{"formula": "Te1 Zn1", "case": "(111)-plane biaxial strain: +2%", "xc": "PBE", "remark": "without LO-TO splitting", "highest optical phonon frequency at Γ [cm^-1]": 166, "experiment": "unstrained Te1 Zn1 (zinc blende, F-43m): highest zone-centre phonon 177 cm⁻¹ (single crystal, 300 K, off-resonance Raman)"}
{"formula": "Co1 P2 Zr1", "sg": "No. 129", "xc": "r2SCAN", "remark": "without LO-TO splitting", "highest optical phonon frequency at Γ [cm^-1]": 391}
{"formula": "Au1 F4 Sc1", "sg": "No. 166", "xc": "SevenNet-0 (machine-learned potential)", "remark": "without LO-TO splitting", "highest optical phonon frequency at Γ [cm^-1]": 460}
{"formula": "Cu3N", "sg": "Pm-3m", "xc": "PBEsol", "remark": "without LO-TO splitting", "highest optical phonon frequency at Γ [cm^-1]": 678, "experiment": "Cu3N (cubic anti-ReO3, Pm-3m): highest zone-centre phonon 629.1 cm⁻¹ (film, FTIR reflectivity and transmissivity)"}
{"formula": "P2 Pb1 Sn1", "sg": "No. 160", "case": "(0001)-plane biaxial strain: +4.5%", "xc": "PET-MAD-S 1.6+D3(BJ) (machine-learned potential)", "remark": "without LO-TO splitting", "highest optical phonon frequency at Γ [cm^-1]": 362}
{"formula": "rhombohedral BaTiO3", "sg": "R3m", "case": "+2% biaxial strain in the (0001) plane", "xc": "PBE", "remark": "without LO-TO splitting", "highest optical phonon frequency at Γ [cm^-1]": 542, "experiment": "unstrained BaTiO3 (R3m): highest zone-centre phonon 522 cm⁻¹ (single crystal, Raman scattering)"}
{"formula": "TaNbC2", "sg": "P4/mmm", "case": "-0.75% uniaxial strain along [110]", "xc": "WC", "remark": "without LO-TO splitting", "highest optical phonon frequency at Γ [cm^-1]": 618}
{"formula": "breithauptite (NiSb)", "sg": "P63/mmc", "xc": "AM05", "remark": "without LO-TO splitting", "highest optical phonon frequency at Γ [cm^-1]": 288}